optB88-vdW predicts that half-Heusler YPtBi (uniaxial strain ε = +2% along [111]) has a softest optical mode frequency at q = 0 (negative if unstable) of 107.7 1/cm.

DFT-r2SCAN predicts that IrCu2Al in R3m (at 2.5 GPa) has a lattice constant a of 4.104 Å, a c-axis lattice parameter of 20.74 Å, a calculated density of 11.40 g cm⁻³, an average nearest-neighbour interatomic distance of 2.458 Å, a shortest Al nearest-neighbour distance of 2.441 Å and a longest Al bond length in the first coordination shell of 2.919 Å.

DFT-PBEsol predicts that the Ru-Rh-Pt compound Ru$_2$RhPt in #156 has a cell volume per atom of 14 Å³ per atom.

DFT-PBE gives the Lu-Pr-Sn compound LuPrSn$_6$ in #123 ((001)-plane biaxial strain: +0.8%) a magnetic moment per atom of 0.3 Bohr magnetons per atom.

MACE-MPA-0 (machine-learned potential) predicts that alpha-LiBi (uniaxial strain ε = +1.6% along [100]) has a softest optical mode frequency at q = 0 (negative if unstable) of 160.6 1/cm.

DFT-PBE predicts that Zr$_2$N$_2$O in #11 ((001)-plane biaxial strain: +1.5%) has a strain energy of 6.964 meV per atom and an average in-plane stress (tensile positive) of 5.673 GPa.

MACE-MPA-0+D3(BJ) (machine-learned potential) gives InB$_3$N$_3$As in #25 (remark: doubtful: it relaxed to a cell whose proportions differ from the given one's by over 8%) a formation energy from the elements of 0.0 eV atom⁻¹.

DFT-PBEsol predicts that Ge$_2$SnSiO$_8$ in #71 ((010)-plane biaxial strain: -1.6%) has a lattice constant a of 5.756 Å, a cell parameter along the b axis of 6.297 Å, a c-axis lattice parameter of 6.285 Å, a calculated density of 6.123 g cm⁻³, an average nearest-neighbour interatomic distance of 1.833 Å and a shortest Sn nearest-neighbour distance of 1.970 Å.

DFT-PBE gives iron silicide (Fe$_3$Si) in #221 a magnetic moment per atom of 1.6 Bohr magnetons per atom. As measured, Fe3Si (D0_3 (AlFe3 type), Fm-3m) has a saturation moment per atom of 1.21 μB (6.5 K).

DFT-PBEsol predicts that a 2D slab of gallium sulfide (GaS) (-0.8% uniaxial strain along the shortest lattice vector) has an electron affinity of 3.6 eV.

WC gives the Lu-In-Zn compound Lu$_2$In$_3$Zn$_3$ in #25 a cell volume per atom of 20 Å³ per atom.

DFT-PBE gives tetragonal CaPdCoAs2 in #119 a D(E) averaged from about 0.4 eV below to about 0.4 eV above E$_F$ of 0.640 states/eV per atom and a largest local magnetic moment (spin contribution) of 1.208 μB.

DFT-PBE predicts that cobalt platinum copper boride (Co$_3$Pt$_3$Cu$_6$B$_5$) in #189 has a lattice constant a of 8.338 Å and a c-axis lattice parameter of 3.024 Å.

DFT-PBE gives Cd$_4$GeS$_6$ in #9 a cell volume per atom of 25 Å³ per atom. Measurements on it find a volume of 23.06 Å³/atom (293 K, diffraction).

DFT-PBE gives the Co-Fe-In compound Co$_2$FeIn in #225 (lattice parameters set to Co$_2$FeAl values) a Fermi velocity averaged over the Fermi surface of 5.998 10⁵ m/s and a largest local magnetic moment (spin contribution) of 2.725 μB.

DFT-PBE predicts that BiSb$_3$Pb$_4$O$_{14}$ in #166 (lattice parameters set to BiSb$_3$Sn$_4$O$_{14}$ values) has a computed direct gap E$_g$,dir of 1.308 eV.